[rev-vdW-DF2] WMoS2Se2 in P3m1: formation energy from the elements = -0.80 eV/atom
[HSE06] Ti3GaC in Pm-3m: calculated E_gap = 0.00 eV
[PET-OMAD-S (machine-learned potential)] tetragonal Tl₂SbBi in P4̄m2: compression modulus = 33 GPa
[r2SCAN] Ta2CN in P4/mmm: DOS within ~0.2 eV of EF = 0.360 states/eV per atom, mean Fermi speed = 9.896 10⁵ m/s, structural energy difference relative to the P3m1 form = -366.3 meV/atom
[optB88-vdW] cubic Cu₇Cd in Fm3̄m: average volume per atom = 13.0 Å3/atom
[HSE06@PBE] trigonal Ca₂AsI in P3m1, sheared by +2.25% between the [0001] and [11̄00] axes: calculated E_gap = 2.77 eV
[HSE06] chalcopyrite AgAlSe2 in I-42d, -0.5% uniaxial strain along [001]: average volume per atom = 24.7 Å3/atom [experiment: unstrained AgAlSe2 (I-42d): volume 23.83 Å³/atom (diffraction)]
[r2SCAN] rhombohedral ordered Si₀.₃₇₅Ge₀.₆₂₅ in R3m: calculated E_gap = 0.61 eV
[PET-OMat-S (machine-learned potential)] monoclinic Mn₂FePtNi₈ in Cm: average volume per atom = 11.7 Å3/atom
[vdW-DF-cx] Ta7Ir in Pm-3: DOS within ~0.2 eV of EF = 0.865 states/eV per atom
[HSE06] Nb5Ir in C2/m: average volume per atom = 17.1 Å3/atom
[PBEsol] Ni5Au2Sn in I4/mmm: DOS within ~0.2 eV of EF = 0.943 states/eV per atom, arithmetic mean of the Voigt and Reuss shear moduli = 58.55 GPa, Young's modulus E in the Hill approximation = 159.6 GPa, elastic stiffness coefficient c11 = 264.7 GPa, elastic stiffness coefficient c12 = 138.1 GPa, elastic stiffness coefficient c13 = 179.7 GPa
[vdW-DF-cx] Ruddlesden-Popper strontium orthotitanate in I4/mmm, +1.5% isotropic strain within the (001) plane: average volume per atom = 13.8 Å3/atom [experiment: unstrained Sr2TiO4 (I4/mmm): volume 13.58 Å³/atom (diffraction)]
[PBEsol] tetragonal Hf₂MnIr₂NiAl₂ in P4̄m2, keeping the Ti₂MnIr₂NiAl₂ lattice: DOS within ~0.2 eV of EF = 0.463 states/eV per atom, arithmetic mean of the Voigt and Reuss shear moduli = 108.7 GPa, Young's modulus E in the Hill approximation = 291.9 GPa, elastic stiffness coefficient c11 = 472.8 GPa, elastic stiffness coefficient c12 = 195.7 GPa, elastic stiffness coefficient c13 = 261.4 GPa
[HSE06] cubic Ti₃Te in Pm3̄n: calculated E_gap = 0.00 eV
[HSE06] Ti3Cu2In3 in P-62m, +0.8% biaxial strain in the (0001) plane: DOS within ~0.2 eV of EF = 0.383 states/eV per atom, spin polarisation near the Fermi level = -77.23 %, maximum local spin moment = 0.301 Bohr magnetons
[r2SCAN] rhombohedral Ag₃Ru₄ in R3̄m, -1% isotropic strain within the (0001) plane: length of lattice vector a = 2.718 angstrom, length of lattice vector c = 49.16 angstrom, density = 11.53 g/cc, mean nearest-neighbour distance = 2.619 angstrom, shortest center-to-vertex distance in the Ru coordination polyhedron = 2.546 angstrom, maximum first-shell bond length around ruthenium = 2.923 angstrom
[GAM] TaRu4Ge3 in I4/mmm: DOS within ~0.2 eV of EF = 0.733 states/eV per atom
[PBE0] monoclinic strontium metatantalate in C2/m, +1% isotropic strain within the (100) plane: calculated direct band gap = 6.457 eV [experiment: unstrained SrTa2O6 (orthorhombic, Pnma): band gap 4.4 eV]
[RPA@r²SCAN] orthorhombic LaPd₄Zn in Cmmm: formation energy from the elements = -0.73 eV/atom
[r²SCAN+D3(BJ)] NbMo3SSe7 in Pm: DOS within ~0.4 eV of EF = 0.292 states/eV per atom
[SCAN] monoclinic Bi₂RuTiO₆ in C2/m: DOS within ~0.2 eV of EF = 0.292 states/eV per atom
[MACE-MPA-0 (machine-learned potential)] trigonal CoAg₄Cu₃ in P3m1: formation energy from the elements = 0.21 eV/atom
[r2SCAN] Zr4O2SbS in P-6m2, +0.75% shear strain between [0001] and [1-100]: mean nearest-neighbour distance = 2.422 angstrom, shortest center-to-vertex distance in the Sb coordination polyhedron = 2.950 angstrom, maximum first-shell bond length around antimony = 2.974 angstrom
[Stillinger-Weber (force field)] Cd4ZnHgSe5Te in Cm, +1.5% uniaxial strain along [001]: E_strained − E_unstrained = 1.317 meV/atom, uniaxial stress σ (positive in tension) = 1.015 GPa
[r2SCAN] AuMnZrS4 in Imma: average volume per atom = 20.6 Å3/atom
[MACE-MPA-0 (machine-learned potential)] tetragonal NbMnNi₂ in I4/mmm: elastic stiffness coefficient c44 = 109.5 GPa, Hill-averaged Poisson ratio = 0.301, polycrystalline longitudinal sound velocity = 5.446 km/s, transverse acoustic velocity vT in polycrystalline form = 2.907 km/s, ΘD (elastic) = 411.9 K
[PBEsol] orthorhombic MnCu₂ in Pnma: average volume per atom = 11.8 Å3/atom
[PET-OMat-S (machine-learned potential)] YMn2SnSi in I4mm, +2% uniaxial strain along [110]: E_strained − E_unstrained = 3.235 meV/atom, uniaxial stress σ (positive in tension) = 2.768 GPa
[r2SCAN] orthorhombic ordered Hf₀.₇₅Zr₀.₂₅S₂ in Pmmm: DOS within ~0.4 eV of EF = 0.112 states/eV per atom
[PET-OMat-S (machine-learned potential)] tetragonal FePt₉Cu₂ in P4/mmm: average volume per atom = 14.7 Å3/atom
[optB88-vdW] cubic KHgBr₃ in Pm3̄m: DOS within ~0.2 eV of EF = 0.160 states/eV per atom